crystal  space group  system  experimental value  theory  remark  result
Cu5AgP  P4/mmm  +4.5% shear strain between [110] and [001]  -  LDA  -  density of states within about 0.2 eV of the Fermi level 0.326 states/eV per atom; energy relative to the unstrained cell 4.012 meV/atom; shear stress 2.148 GPa
triclinic RbCrSnSe4  P1  -  -  PBE0  -  largest spin moment on one atom 3.144 μB
tetragonal Ru4PtGa5  P4/mmm  -  -  PET-MAD-S 1.6 (machine-learned potential)  without LO-TO splitting  top optical phonon 233 cm-1
orthorhombic BeZn4Se3Te2  Imm2  -  -  r2SCAN0  -  calculated band gap 3.15 eV
monoclinic BaSrPb2Te4  P2/m  -  -  PBEsol  -  mean electron mass 0.19 m_e
hexagonal RbAlAsH  P6_3mc  on the lattice of RbAlPH  -  PBEsol  -  calculated band gap 1.73 eV
NbMnAs  P-62m  -  -  SevenNet-0 (machine-learned potential)  not the ground state  volume 14.5 Å³/atom
CuAu-ordered CuInS2  -  -1% uniaxial strain along [110]  unstrained CuInS2 (I-42d): volume 21.22 Å³/atom (diffraction)  MS2  -  volume 21.2 Å³/atom
rhombohedral Te2Se  R3m  -  -  M05-2X  -  calculated smallest direct gap 2.745 eV
TaNbCo4  P63mc  spins alternating (11-20) planes  -  PBEsol  -  density of states within about 0.4 eV of the Fermi level 1.461 states/eV per atom; spin polarisation near the Fermi level -1.29 %; largest spin moment on one atom 0.068 μB; energy relative to the ferromagnetic start -0.02 meV per Co atom
rhombohedral V4WC4O  R-3m  -  -  r2SCAN  -  density 8.034 g/cm³; mean distance to the nearest neighbour 2.070 Å; lattice constant a 2.957 Å; lattice constant c 36.98 Å; mean distance from the O site to its 6 nearest neighbours 2.211 Å
Sr2Cu2Cr2TeS5  Pm  -  -  HSE06  doubtful  hole mass (harmonic mean over directions) 1.049 m_e
Ag4SeF2  P2/m  -  -  HSE06  doubtful: it includes the strain energy of another functional's geometry  energy of formation -0.62 eV/atom
rhombohedral Ba4Pd4Li3AuZn4  R3m  -  -  r2SCAN  -  density 6.163 g/cm³; mean distance to the nearest neighbour 2.738 Å; lattice constant a 9.007 Å; lattice constant c 16.73 Å; mean distance from the Au site to its 6 nearest neighbours 2.766 Å
tetragonal Ca2NiCu3Ga4  P-4m2  -  -  rVV10  doubtful  density of states within about 0.2 eV of the Fermi level 0.454 states/eV per atom
trigonal InAl3As2P2  P3m1  -0.5% uniaxial strain along [11-20]  -  HSE06  -  volume 22.8 Å³/atom
orthorhombic Ba2WO5  Pnma  +0.5% biaxial strain in the (001) plane  -  PBEsol  -  energy relative to the unstrained cell 0.252 meV/atom; mean in-plane stress, positive in tension 0.771 GPa
Mg2LaZnAs3  P63/mmc  -  -  r2SCAN  -  energy of formation -0.98 eV/atom
C2H4N4  P21/c  -  a = 3.787, b = 12.409, c = 9.118 Å (single crystal, 200 K, single-crystal X-ray diffraction, on the paper's own axes)  r2SCAN+D3(BJ)  doubtful  lattice constant a 3.660 Å
Ti9Cd3CN2  P-3m1  -  -  MACE-MPA-0 (machine-learned potential)  -  elastic constant C44 64.84 GPa; Poisson's ratio (Hill average) 0.277; longitudinal speed of sound in a polycrystal 6.076 km/s; transverse speed of sound in a polycrystal 3.374 km/s; elastic Debye temperature 455.7 K
hexagonal WNi3  P6_3/mmc  -  -  r2SCAN  -  energy of formation 0.01 eV/atom
ZnSn3O4  P4mm  -  -  N12  -  hole mass (harmonic mean over directions) 1.278 m_e
cubic Ag3SO4F  P-43m  -  -  HLE17  -  hole mass (harmonic mean over directions) 1.534 m_e
orthorhombic HfCuPb  Pnma  -  -  PBEsol  doubtful  extinction coefficient at 589 nm 3.028
Rh3Zn2  R-3m  -  -  optB86b-vdW  -  density of states within about 0.2 eV of the Fermi level 1.038 states/eV per atom
WInCl6  F-43m  -  -  PBEsol  -  volume 27.6 Å³/atom
orthorhombic MnZnF4  Pnc2  -  -  PBEsol  not the ground state  volume 12.1 Å³/atom
monoclinic Al2Se3S2  Cm  -1% uniaxial strain along [010]  -  r2SCAN  -  mean electron mass 0.65 m_e
tetragonal Ga2PtNiN  P4/mmm  at 10 GPa  -  HSE06  -  bulk modulus 219 GPa
monoclinic Tl2SrZn2S4  C2/m  -  -  PBEsol  -  lowest optical phonon at the zone centre (negative if imaginary) 21.87 cm⁻¹; mean electronic relative permittivity 6.772; long-wavelength refractive index (mean over directions) 2.602
orthorhombic InAl3As3P  Amm2  +4.5% shear strain between [100] and [001]  -  mTASK  -  median energy of the optical transitions 5.938 eV
orthorhombic FePtNi3  Imm2  -  -  r2SCAN  -  energy of formation -0.11 eV/atom